Relaxed structures from a DFT study of Sc on C's site in SiC (F-43m)

They can include metastable forms and reference structures, such as a clean host or a free molecule. Learned potentials proposed many of the starting structures, and made any amorphous part.

A periodic cell (C35ScSi36, charge +2, net moment 1 μB), relaxed in DD-RSH-CAM with forces of up to 0.24 eV/Å left:
72
Lattice="0 -4.3567 8.7134 8.7134 0 4.3567 -4.3567 8.7134 0" pbc="T T T"
Si 0.038 0.126 0.086
C -1.222 3.344 1.064
Sc 1.852 1.813 1.878
Si -0.423 2.216 2.249
Si -2.254 4.399 2.201
Si 0.049 6.476 2.206
Si 2.4 -0.447 2.437
C 3.282 1.039 3.308
C 1.036 3.233 3.253
C -1.107 5.437 3.287
C 3.257 5.448 3.289
C 1.096 7.611 3.287
C 1.033 -1.182 3.366
C -1.229 1.047 3.376
Si -0.044 -0.006 4.391
Si 4.385 -0.036 4.407
Si 6.485 2.18 4.355
Si -0.027 4.345 4.376
Si 4.333 4.356 4.372
Si -2.194 6.469 4.443
Si 2.2 6.55 4.378
Si 2.158 2.177 4.46
C 1.056 1.093 5.447
C 1.117 5.431 5.417
C 3.259 -1.107 5.467
C 5.434 1.085 5.471
C -1.11 3.245 5.452
C 3.262 3.263 5.465
C -3.295 5.408 5.494
C 5.394 5.466 5.462
C 3.276 7.667 5.482
Si -0.049 -2.179 6.523
Si 2.17 0.031 6.512
Si -2.191 4.313 6.546
Si 2.163 4.349 6.548
Si 0.036 6.511 6.505
Si 6.492 -0.025 6.566
Si -0.029 2.173 6.554
Si 4.348 2.173 6.56
Si 4.308 6.526 6.552
C 1.03 -1.026 7.53
C -1.01 5.386 7.532
C 5.415 -1.115 7.637
C -1.121 1.079 7.626
C 3.252 1.084 7.632
C 1.08 3.246 7.628
C 5.416 3.27 7.647
C 3.239 5.432 7.638
C -3.276 3.297 7.688
Si 2.247 -2.123 8.332
Si 6.518 -2.189 8.713
Si -0.033 0.001 8.708
Si 4.341 -0.006 8.709
Si -2.208 2.156 8.72
Si 2.176 2.177 8.72
Si 0.016 4.334 8.714
Si 4.325 4.348 8.735
Si 6.454 2.174 8.778
C 5.456 -3.298 9.809
C 3.245 -1.136 9.772
C 7.579 -1.098 9.805
C 1.089 1.06 9.792
C -1.026 3.168 9.788
C 3.25 3.26 9.828
C 5.377 1.083 9.857
Si 4.438 -2.202 10.888
Si 6.502 -0.002 10.898
Si 2.172 0.064 10.892
Si 4.336 2.2 10.937
Si 2.191 4.347 10.924
C 7.612 -3.239 12.012
C 5.408 -1.087 11.989

A periodic cell (C35ScSi36, charge +2, atomic moments summing to 0.6 μB), relaxed in r2SCAN with forces of up to 0.45 eV/Å left:
72
Lattice="0 -4.3567 8.7134 8.7134 0 4.3567 -4.3567 8.7134 0" pbc="T T T"
Si 0.046 0.125 0.093
C -1.216 3.34 1.071
Sc 1.83 1.795 1.882
Si -2.253 4.396 2.203
Si 0.042 6.479 2.204
Si -0.409 2.221 2.255
Si 2.389 -0.437 2.429
C 3.292 1.03 3.313
C 1.034 3.255 3.274
C -1.111 5.441 3.287
C 3.255 5.444 3.284
C 1.102 7.605 3.284
C 1.03 -1.179 3.362
C -1.225 1.05 3.369
Si -0.045 -0.005 4.39
Si 4.393 -0.044 4.408
Si 2.157 2.172 4.449
Si 6.49 2.18 4.355
Si -0.04 4.355 4.386
Si 4.332 4.354 4.369
Si -2.196 6.475 4.441
Si 2.2 6.544 4.379
C 1.055 1.095 5.446
C 1.116 5.43 5.424
C 3.26 -1.106 5.467
C 5.437 1.086 5.471
C -1.114 3.248 5.462
C 3.257 3.259 5.459
C -3.297 5.412 5.492
C 5.396 5.46 5.459
C 3.276 7.658 5.479
Si -0.051 -2.18 6.527
Si 2.169 0.031 6.509
Si -2.197 4.318 6.549
Si 2.167 4.348 6.549
Si 0.038 6.515 6.507
Si 4.309 6.521 6.55
Si 6.497 -0.027 6.56
Si -0.031 2.172 6.555
Si 4.348 2.177 6.556
C 1.033 -1.028 7.533
C -1.013 5.39 7.535
C 5.422 -1.113 7.636
C -1.119 1.079 7.631
C 3.25 1.087 7.626
C 1.079 3.249 7.626
C 5.415 3.27 7.65
C 3.241 5.431 7.64
C -3.279 3.292 7.683
Si 2.241 -2.127 8.336
Si 6.521 -2.19 8.714
Si -0.033 -0.001 8.711
Si 4.347 0.002 8.7
Si -2.211 2.157 8.719
Si 2.174 2.177 8.717
Si 0.016 4.335 8.714
Si 4.325 4.347 8.738
Si 6.46 2.178 8.777
C 5.453 -3.295 9.81
C 3.253 -1.124 9.765
C 7.58 -1.096 9.808
C 1.089 1.062 9.794
C -1.032 3.174 9.788
C 3.249 3.256 9.828
C 5.386 1.082 9.852
Si 4.432 -2.2 10.888
Si 6.505 -0.001 10.902
Si 2.169 0.058 10.891
Si 4.338 2.195 10.933
Si 2.191 4.347 10.92
C 7.611 -3.246 12.013
C 5.409 -1.091 11.988

A periodic cell (C35ScSi36, charge +2, atomic moments summing to 0.5 μB), relaxed in r2SCAN with forces of up to 0.18 eV/Å left:
72
Lattice="0 -4.3567 8.7134 8.7134 0 4.3567 -4.3567 8.7134 0" pbc="T T T"
C -1.076 3.295 1.057
Si 0.05 2.169 2.057
Si -2.158 4.353 2.189
Si 2.208 4.391 2.202
Si 0.072 6.485 2.215
Si 2.629 -0.418 2.718
C -1.043 1.112 3.242
C 1.115 3.263 3.229
C 1.068 -1.132 3.321
C 3.343 1.147 3.306
C -1.069 5.427 3.281
C 3.273 5.475 3.291
C 1.122 7.63 3.28
Si 8.331 -0.038 4.313
Si -2.143 2.211 4.347
Si 2.188 2.221 4.348
Si 0.01 0.041 4.359
Si 4.441 0.016 4.414
Si 6.513 2.239 4.352
Si 0.014 4.333 4.352
Si 4.354 4.376 4.362
Si -2.153 6.485 4.414
Si 2.151 6.504 4.38
C 1.103 1.139 5.42
C 3.279 3.289 5.445
C 3.284 -1.071 5.459
C 5.484 1.126 5.475
C -1.081 3.287 5.465
C -3.279 5.448 5.477
C 1.071 5.437 5.465
C 5.45 5.444 5.468
C 3.176 7.565 5.503
Si -0.005 -2.137 6.527
Si 2.199 0.077 6.495
Si 0.012 2.204 6.532
Si 4.372 2.215 6.541
Si -2.185 4.375 6.513
Si 2.194 4.37 6.536
Si 4.352 6.523 6.546
Si 4.374 -2.153 6.554
Si 6.536 0.024 6.579
C 1.063 -0.965 7.548
C 5.447 -1.063 7.647
C -1.086 1.122 7.614
C 3.29 1.123 7.619
C 1.109 3.274 7.621
C 5.463 3.287 7.63
C 3.272 5.454 7.636
C -3.302 3.308 7.697
C -1.105 5.492 7.675
Si 6.554 -2.146 8.711
Si 2.251 -1.776 8.658
Si -0.006 0.051 8.708
Si 4.418 0.086 8.716
Si -2.179 2.106 8.731
Si 2.202 2.19 8.716
Si 0.097 4.374 8.71
Si 4.362 4.364 8.714
Sc 1.863 -4.015 9.236
C 5.453 -3.236 9.791
C 7.631 -1.054 9.795
C 3.367 -0.958 9.832
C 1.125 1.086 9.8
C 5.484 1.156 9.808
C -1.003 3.213 9.826
C 3.276 3.284 9.808
Si 4.394 -2.131 10.882
Si 6.541 0.033 10.882
Si 4.353 2.196 10.9
Si 2.158 4.369 10.858
C 7.534 -3.199 11.919
C 5.444 -1.042 11.978
